Simulation summary

Within MACE-MPA-0 (machine-learned potential), TaNi₄Al₅ (P4/mmm) is found to have a formation energy of -0.59 eV/atom.
Within LAK, BaBi₂Al₂O₇ (R32) (remark: doubtful: it includes the strain energy of another functional's geometry) is found to have a formation energy of -2.49 eV/atom.
Sc₈TeS₃ (I4mm) was studied in GGA-PBEsol, where its formation energy equals -1.08 eV/atom.
SrCa4Bi2O2 (Pmm2) was studied in r2SCAN meta-GGA, where its formation energy equals -1.99 eV/atom.
Pd3In (Fm-3m) was studied in r2SCAN meta-GGA, where its formation energy equals -0.46 eV/atom. Experiment gives Pd3In (I4/mmm) a formation enthalpy of -212.6 kJ/mol (powder, 320 K, liquid-tin solution calorimetry).
LaAg₅Se₄ (C2/m) was studied in GGA-PBEsol, where its formation energy equals -0.49 eV/atom.
Within r2SCAN meta-GGA, Ni3PdPt4Sn4 (Cm) is found to have a formation energy of -0.26 eV/atom.
Within GGA-PBEsol, PtNi₇B₄ (Cmm2) is found to have a formation energy of -0.30 eV/atom.
Pb₂Hg₃SSe₄ (R3m) was studied in r2SCAN meta-GGA, where its formation energy equals -0.38 eV/atom.
Within r2SCAN meta-GGA, PtAuNiGa (P4/nmm) (remark: doubtful: it includes the strain energy of another functional's geometry) is found to have a formation energy of -0.25 eV/atom.
Within optB88-vdW, Ge9C7 (P3m1) (remark: doubtful: it includes the strain energy of another functional's geometry) is found to have a formation energy of 0.76 eV/atom.
Sc₃InO (Pm-3m) was studied in MACE-MPA-0 (machine-learned potential), where its formation energy equals -1.54 eV/atom.